Calculated properties

hybrid DFT (HSE06) run on ordered Hf₀.₂₅Zr₀.₇₅O₂ (I4̄2m, #121), -0.75% biaxial strain in the (100) plane (remark: doubtful: the differences between the cells may be largely numerical noise or rounding) finished: strong-absorption edge at α = 10 × 10⁴ cm⁻¹ = 5.900 eV, Im(ñ) at 193 nm = 0.466
HSE12 run on MgTe (P6₃/mmc, #194), at 4 GPa finished: strong-absorption edge at α = 10 × 10⁴ cm⁻¹ = 4.180 eV, 589 nm reflectivity = 18.80 %, n at 589 nm = 2.531, Im(ñ) at 589 nm = 0.001, n at 193 nm = 2.203, Im(ñ) at 193 nm = 2.587
hybrid DFT (HSE06) run on Li₂CdSiSe₄ (Pmn2₁, #31) finished: strong-absorption edge at α = 10 × 10⁴ cm⁻¹ = 3.973 eV, 589 nm reflectivity = 16.28 %, n at 589 nm = 2.353, Im(ñ) at 589 nm = 0.000, n at 193 nm = 2.280, Im(ñ) at 193 nm = 1.405
evGW0@r²SCAN run on Mg2PbZnTe4 (Pm), +1.5% uniaxial strain along [100] finished: strong-absorption edge at α = 10 × 10⁴ cm⁻¹ = 2.849 eV, 589 nm reflectivity = 23.77 %, n at 589 nm = 2.903, Im(ñ) at 589 nm = 0.000, n at 193 nm = 1.925, Im(ñ) at 193 nm = 2.085
DFT (r2SCAN) run on cinnabar CdTe (P3₁21, #152), +1.2% shear strain between [11-20] and [0001] finished: strong-absorption edge at α = 10 × 10⁴ cm⁻¹ = 2.391 eV, 589 nm reflectivity = 33.62 %, n at 589 nm = 3.741, Im(ñ) at 589 nm = 0.255, n at 193 nm = 1.193, Im(ñ) at 193 nm = 2.043; vs experimental value: unstrained CdTe (F-43m): refractive index = 2.74 (at 1550 nm)
GW (G0W0@PBE) run on V₂MoO₈ (Cmm2, #35) finished: strong-absorption edge at α = 10 × 10⁴ cm⁻¹ = 3.488 eV, 589 nm reflectivity = 19.04 %, n at 589 nm = 2.548, Im(ñ) at 589 nm = 0.000, n at 193 nm = 1.736, Im(ñ) at 193 nm = 1.326
mBJ run on GeZrO₃ (Pm3̄m, #221) finished: strong-absorption edge at α = 10 × 10⁴ cm⁻¹ = 3.233 eV, 589 nm reflectivity = 21.87 %, n at 589 nm = 2.757, Im(ñ) at 589 nm = 0.000, n at 193 nm = 1.559, Im(ñ) at 193 nm = 1.800
DFT (r2SCAN) run on zircon-type ScVO₄ (I4₁/amd, #141), -3.6% uniaxial strain along [001], other dimensions held finished: strong-absorption edge at α = 10 × 10⁴ cm⁻¹ = 4.043 eV, 589 nm reflectivity = 16.77 %, n at 589 nm = 2.387, Im(ñ) at 589 nm = 0.000, n at 193 nm = 2.514, Im(ñ) at 193 nm = 1.496
rMS-RPBEl run on CuAu-ordered CuInS₂ (P4̄m2, #115), -0.8% biaxial strain in the (001) plane finished: strong-absorption edge at α = 10 × 10⁴ cm⁻¹ = 1.730 eV, 589 nm reflectivity = 25.81 %, n at 589 nm = 2.815, Im(ñ) at 589 nm = 0.789, n at 193 nm = 1.924, Im(ñ) at 193 nm = 1.713; vs experimental value: unstrained CuInS2 (chalcopyrite, I-42d): refractive index = 2.6
DFT (r2SCAN) run on CaBeZn₂S₄ (I4̄2m, #121) finished: strong-absorption edge at α = 10 × 10⁴ cm⁻¹ = 3.935 eV, 589 nm reflectivity = 17.28 %, n at 589 nm = 2.423, Im(ñ) at 589 nm = 0.000, n at 193 nm = 2.265, Im(ñ) at 193 nm = 1.852
GW (G0W0@PBEsol) run on ordered CdSe₀.₅S₀.₅ (Pmc2₁, #26) finished: strong-absorption edge at α = 10 × 10⁴ cm⁻¹ = 3.107 eV, 589 nm reflectivity = 19.87 %, n at 589 nm = 2.586, Im(ñ) at 589 nm = 0.223, n at 193 nm = 2.363, Im(ñ) at 193 nm = 1.134; vs experimental value: CdSe0.5S0.5 (alloy, P63mc): refractive index = 2.35 (film, transmission)
DD-RSH-CAM run on RbBrI₆ (C2/m, #12), on the lattice of CsBrI6 finished: strong-absorption edge at α = 10 × 10⁴ cm⁻¹ = 2.858 eV, 589 nm reflectivity = 20.16 %, n at 589 nm = 2.629, n at 193 nm = 1.746, Im(ñ) at 193 nm = 0.068
HSEsol run on Tl₂ZnF₄ (I4/mmm, #139) finished: strong-absorption edge at α = 10 × 10⁴ cm⁻¹ = 5.003 eV, 589 nm reflectivity = 8.996 %, n at 589 nm = 1.857, Im(ñ) at 589 nm = 0.000, n at 193 nm = 1.928, Im(ñ) at 193 nm = 1.129
DFT-PBEsol run on thortveitite-type In₂Si₂O₇, at 10 GPa finished: strong-absorption edge at α = 10 × 10⁴ cm⁻¹ = 5.057 eV, 589 nm reflectivity = 9.356 %, n at 589 nm = 1.881, Im(ñ) at 589 nm = 0.000, n at 193 nm = 2.040, Im(ñ) at 193 nm = 0.469
TASK run on Cs₂KSbF₆ (Fm3̄m, #225) finished: strong-absorption edge at α = 10 × 10⁴ cm⁻¹ = 5.789 eV, 589 nm reflectivity = 3.992 %, n at 589 nm = 1.499, Im(ñ) at 589 nm = 0.000, n at 193 nm = 0.327, Im(ñ) at 193 nm = 1.115
r²SCAN+D4 run on B₆NP₅ (Pmm2, #25), +3% biaxial strain in the (001) plane, other dimensions held finished: strong-absorption edge at α = 10 × 10⁴ cm⁻¹ = 3.683 eV, 589 nm reflectivity = 26.66 %, n at 589 nm = 3.134, Im(ñ) at 589 nm = 0.050, n at 193 nm = 3.699, Im(ñ) at 193 nm = 3.137
DFT (r2SCAN) run on beta-AgAlO₂, +0.5% biaxial strain in the (001) plane finished: strong-absorption edge at α = 10 × 10⁴ cm⁻¹ = 4.155 eV, 589 nm reflectivity = 11.37 %, n at 589 nm = 2.010, Im(ñ) at 589 nm = 0.105, n at 193 nm = 2.083, Im(ñ) at 193 nm = 0.537
r²SCAN-L run on Au₂HgSiSSe₃ (Cm, #8) finished: strong-absorption edge at α = 10 × 10⁴ cm⁻¹ = 1.940 eV, 589 nm reflectivity = 35.69 %, n at 589 nm = 3.776, Im(ñ) at 589 nm = 0.822, n at 193 nm = 1.769, Im(ñ) at 193 nm = 1.720
TASK run on Mg₇MnO₈ (P4/mmm, #123) finished: strong-absorption edge at α = 10 × 10⁴ cm⁻¹ = 7.124 eV, 589 nm reflectivity = 5.866 %, n at 589 nm = 1.639, Im(ñ) at 589 nm = 0.000, n at 193 nm = 1.813, Im(ñ) at 193 nm = 0.056
GW (G0W0@PBE) run on CdTiO₃ (Pnma, #62), -1.6% uniaxial strain along [001] finished: strong-absorption edge at α = 10 × 10⁴ cm⁻¹ = 4.033 eV, 589 nm reflectivity = 17.61 %, n at 589 nm = 2.446, Im(ñ) at 589 nm = 0.000, n at 193 nm = 1.815, Im(ñ) at 193 nm = 1.110
DFT (r2SCAN) run on TlRbSn₂O₃ (R3̄m, #166) finished: strong-absorption edge at α = 10 × 10⁴ cm⁻¹ = 1.945 eV, 589 nm reflectivity = 28.66 %, n at 589 nm = 2.989, Im(ñ) at 589 nm = 0.920, n at 193 nm = 1.579, Im(ñ) at 193 nm = 1.186
HSEsol run on ordered Sr₀.₂₅Ca₀.₇₅Po (Pm3̄m, #221), +0.5% biaxial strain in the (110) plane finished: strong-absorption edge at α = 10 × 10⁴ cm⁻¹ = 3.019 eV, 589 nm reflectivity = 22.76 %, n at 589 nm = 2.825, Im(ñ) at 589 nm = 0.000, n at 193 nm = 1.803, Im(ñ) at 193 nm = 2.399
hybrid DFT (HSE06) run on ZnHg₂S₃ (Cc, #9) finished: strong-absorption edge at α = 10 × 10⁴ cm⁻¹ = 2.661 eV, 589 nm reflectivity = 21.92 %, n at 589 nm = 2.718, Im(ñ) at 589 nm = 0.317, n at 193 nm = 2.619, Im(ñ) at 193 nm = 0.948
DFT-PBEsol run on Cu₂BiSbS₂F₄ (Amm2, #38) finished: strong-absorption edge at α = 10 × 10⁴ cm⁻¹ = 2.405 eV, 589 nm reflectivity = 27.65 %, n at 589 nm = 3.214, Im(ñ) at 589 nm = 0.107, n at 193 nm = 1.982, Im(ñ) at 193 nm = 1.855